Simulation summary

[PBEsol] ScNb₂Mo [#71] (remark: without LO-TO splitting): highest Γ-point phonon frequency = 262 1/cm
[PET-OMAD-S+D3(BJ) (machine-learned potential)] CaCdAg₄S₄ [#12]: formation enthalpy = -0.6 eV atom⁻¹
[r2SCAN+D3(BJ)-ATM] moganite (silica): min. optical phonon freq. at Γ (imag. as negative) = 68.04 1/cm, one-third of the trace of the high-frequency dielectric tensor = 2.411, directionally averaged long-wavelength refractive index = 1.553 [measured: SiO2 (amorphous): refractive index 1.46 (infrared); SiO2 (phase not stated): electronic permittivity 2.3 (square of refractive index)]
[PET-MAD-S 1.6 (machine-learned potential)] Hg₅S₃Te₂ [#119]: bulk modulus B0 = 47 GPa
[HSE06] LaAuAl₃ [#107]: calculated VBM–CBM gap = 0.0 eV [measured: band gap 0 eV (a metal, no gap)]
[PBEsol] Co2B [I4/mcm]: atomic volume = 8 Å3/atom [measured: volume 8.85 Å³/atom (diffraction)]
[WC] LiCu2BiS4 [I-42m]: formation enthalpy = -0.4 eV atom⁻¹
[HSE03] Nb₅Zn [#65]: bulk modulus B0 = 169 GPa